* K2Ta3Cl9 (space group C2/m): G0W0 with the Bethe-Salpeter equation (from r²SCAN) calculated Eg^opt (G0W0+BSE) 1.53 eV, lowest direct exciton energy (G0W0+BSE) 1.59 eV, calculated exciton binding energy included in the optical gap 1.26 eV
* LiBO2 (space group P41212): G0W0 with the Bethe-Salpeter equation (from r²SCAN) calculated Eg^opt (G0W0+BSE) 10.12 eV, lowest direct exciton energy (G0W0+BSE) 10.12 eV, calculated exciton binding energy included in the optical gap 1.08 eV [lab value: LiBO2 (P21/c): optical gap 7.56 eV (vacuum-UV transmission cutoff)]
* LiZn2InSe4 (space group I-42m, #121): G0W0 with the Wannier-Mott model (from r²SCAN) (remark: with the Wannier-Mott model standing in for that equation) calculated Eg^opt (G0W0+BSE) 2.81 eV
* LiSrP (space group P63/mmc, #194): G0W0 with the Wannier-Mott model (from r²SCAN) (remark: with the Wannier-Mott model standing in for that equation) calculated Eg^opt (G0W0+BSE) 2.49 eV
* K4CrMoO8 (space group P21/m, #11): G0W0 with the Bethe-Salpeter equation (from r²SCAN) calculated Eg^opt (G0W0+BSE) 2.78 eV, lowest direct exciton energy (G0W0+BSE) 2.81 eV, calculated exciton binding energy included in the optical gap 3.41 eV
* K2P4O11 (space group C2, #5): G0W0 with the Bethe-Salpeter equation (from r²SCAN) calculated Eg^opt (G0W0+BSE) 7.88 eV, lowest direct exciton energy (G0W0+BSE) 7.90 eV, calculated exciton binding energy included in the optical gap 1.54 eV
* LaAcCl6 (space group P-6, #174): G0W0 with the Bethe-Salpeter equation (from r²SCAN) calculated Eg^opt (G0W0+BSE) 6.97 eV, lowest direct exciton energy (G0W0+BSE) 6.97 eV, calculated exciton binding energy included in the optical gap 0.86 eV
* AcAlF6 (space group R-3, #148): G0W0 with the Bethe-Salpeter equation (from r²SCAN) calculated Eg^opt (G0W0+BSE) 11.33 eV, lowest direct exciton energy (G0W0+BSE) 11.33 eV, calculated exciton binding energy included in the optical gap 1.11 eV
* KSeH (space group P21/m, #11): G0W0 with the Bethe-Salpeter equation (from r²SCAN) calculated Eg^opt (G0W0+BSE) 4.43 eV, lowest direct exciton energy (G0W0+BSE) 4.43 eV, calculated exciton binding energy included in the optical gap 0.77 eV
* MgPH2Br (space group I212121, #24): G0W0 with the Bethe-Salpeter equation (from r²SCAN) calculated Eg^opt (G0W0+BSE) 4.65 eV, lowest direct exciton energy (G0W0+BSE) 4.68 eV, calculated exciton binding energy included in the optical gap 1.26 eV
* ThOsO4F4 (space group F-43m): G0W0 with the Bethe-Salpeter equation (from r²SCAN) calculated Eg^opt (G0W0+BSE) 3.23 eV, lowest direct exciton energy (G0W0+BSE) 3.23 eV, calculated exciton binding energy included in the optical gap 3.03 eV
* Ca2PN3 (space group Cmce, #64): G0W0 with the Wannier-Mott model (from r²SCAN) (remark: with the binding by the Wannier-Mott model) calculated Eg^opt (G0W0+BSE) 4.39 eV